DFT results

formula  space group  case  theory  remark  result  experimental value
tetragonal Ga$_{5}$CuHf  P4/mmm  -  PET-OMat-S (machine-learned potential)  -  c$_{44}$ 32.76 GPa; VRH Poisson's ratio 0.349; polycrystalline P-wave velocity 3.870 km s⁻¹; polycrystalline transverse sound velocity 1.864 km s⁻¹; Debye temperature derived from elastic moduli 242.0 K  -
tetragonal W$_{2}$ZrTa$_{3}$  P4/mmm  under uniaxial strain of +1% in the [001] direction  EAM (force field)  -  V/N 18 Å3/atom  -
orthorhombic BeCdSSe  Pmn2$_{1}$  biaxially strained by +1.6% in the (001) plane  r2SCAN  -  V/N 21 Å3/atom  -
cubic AlYLuMg  F$\bar{4}$3m  -  PET-OMAD-S (machine-learned potential)  -  polycrystalline P-wave velocity 4.257 km s⁻¹; polycrystalline transverse sound velocity 2.446 km s⁻¹; Debye temperature derived from elastic moduli 282.8 K  -
monoclinic NiCuGe$_{3}$O$_{8}$  Cm  biaxially strained by -1.5% in the (100) plane  HSE06  doubtful: two programs disagree under PBEsol  energy difference ΔE with respect to the unstrained lattice 6.706 meV atom⁻¹  -
tetragonal PtIr$_{5}$  P4/mmm  -  PBEsol  -  ρλ figure of merit for basal-plane transport 3.995 10⁻¹⁶ Ω m²; c-axis resistivity–mean free path product 5.475 10⁻¹⁶ Ω m²; VRH Poisson's ratio 0.269; polycrystalline P-wave velocity 5.305 km s⁻¹; polycrystalline transverse sound velocity 2.980 km s⁻¹; Debye temperature derived from elastic moduli 407.6 K  -
chalcopyrite CdSiP$_{2}$  -  +2% (100) biaxial strain, out-of-plane dimension fixed  r2SCAN  -  theoretical minimum direct band gap 1.733 eV  unstrained CdSiP2 (chalcopyrite, I-42d): smallest direct gap 2.71 eV (90 K, thermoreflectance)
cubic PtPdSb  F$\bar{4}$3m  -  HSE06  without LO-TO splitting  highest phonon wavenumber at q = 0 (without LO–TO splitting) 186 1/cm  -
trigonal Ga$_{2}$BP$_{3}$  P3m1  biaxially strained by -1.5% in the (0001) plane  PET-OMat-S (machine-learned potential)  -  V/N 17 Å3/atom  -
cubic Rh$_{3}$V  Pm$\bar{3}$m  +1.5% [111] uniaxial strain, lateral dimensions fixed  OFR2  -  theoretical bandgap 0.0 eV  -
Na2PtP2  Cmcm  -  SCAN  -  density of states within about 0.2 eV of the Fermi energy 0.083 states/eV per atom  -
tetragonal Ca$_{4}$S$_{3}$Se  P4/mmm  -  HSE06  -  V/N 24 Å3/atom  -
calcite-type ZnCO$_{3}$  -  at 1.5 gigapascals  PBEsol  -  wavenumber of the lowest-lying optical phonon at the Brillouin zone centre (negative if imaginary) 146.9 1/cm; mean κ$_{lat}$ (T = 300 K) 5.675 W/(m K); in-plane (⊥ c) lattice thermal conductivity at 300 K 5.550 W/(m K); c-axis component of the lattice thermal conductivity tensor at 300 K 5.925 W/(m K); isotopically pure lattice thermal conductivity κ$_{pure}$ at 300 K, averaged over x, y and z 5.766 W/(m K)  ZnCO3 (R-3c): thermal conductivity 3.47 W/(m K) (polycrystal, 308 K, Birch-type apparatus on machined disks); ZnCO3 (R-3c) at ambient pressure: thermal conductivity 3.43 W/(m K) (polycrystal, 97% dense, 308 K, steady state); ZnCO3 (smithsonite, R-3c) at ambient pressure: thermal conductivity 2.56 W/(m K) (298 K)
monoclinic SnRb$_{2}$F$_{2}$Cl$_{4}$  C2/m  -  r2SCAN0  -  V/N 27 Å3/atom  -
tetragonal Ni$_{2}$PtIrGe$_{2}$  P4mm  -  HSE12s  -  theoretical bandgap 0.0 eV  -
trigonal SnIn$_{2}$Rh$_{2}$  P$\bar{3}$m1  biaxially strained by -3% in the (0001) plane  r2SCAN  -  wavenumber of the lowest-lying optical phonon at the Brillouin zone centre (negative if imaginary) 125.1 1/cm  -
ErSBr  Pmmn  -  r2SCAN+D3(BJ)  -  hole effective mass (harmonic mean over directions) 0.680 m_e; maximum spin magnetic moment on a single atom 2.880 μ_B  -
RaMgPH  P3m1  -1% biaxial strain in the (0001) plane  r2SCAN  -  theoretical bandgap 2.4 eV  -
cubic Sr$_{3}$BaO$_{4}$  Pm$\bar{3}$m  biaxially strained by -2% in the (001) plane  LDA+SOC  -  wavenumber of the lowest-lying optical phonon at the Brillouin zone centre (negative if imaginary) -86.94 1/cm  -
rhombohedral CdRb$_{2}$Cs$_{2}$P$_{2}$  R$\bar{3}$m  -  PBEsol  without LO-TO splitting  highest phonon wavenumber at q = 0 (without LO–TO splitting) 341 1/cm  -
CaZnGa  P63/mmc  -  PBEsol  -  density ρ 4.730 g/cm^3; average nearest-neighbor distance ⟨d$_{NN}$⟩ 2.751 Å; lattice parameter along the a axis 4.435 Å; unit-cell parameter c 7.222 Å; mean bond length between the Ga site and its 3 nearest neighbours 2.560 Å  -
B3PAsSb  Cm  -  PET-OMat-S (machine-learned potential)  -  G$_{Hill}$ 106.8 GPa; polycrystalline Young's modulus (Hill) 248.2 GPa; VRH Poisson's ratio 0.162; H$_{V}$ (empirical estimate) 16.12 GPa; polycrystalline P-wave velocity 7.300 km s⁻¹; polycrystalline transverse sound velocity 4.636 km s⁻¹  -
Cd2SiGePSbAs2  P1  -  r2SCAN  -  heat of formation -0.1 eV per atom  -
monoclinic InKCs$_{2}$I$_{4}$  P2/m  -  PBEsol  -  G$_{Hill}$ 5.24 GPa; polycrystalline Young's modulus (Hill) 13.78 GPa; VRH Poisson's ratio 0.315; polycrystalline P-wave velocity 2.199 km s⁻¹; polycrystalline transverse sound velocity 1.143 km s⁻¹  -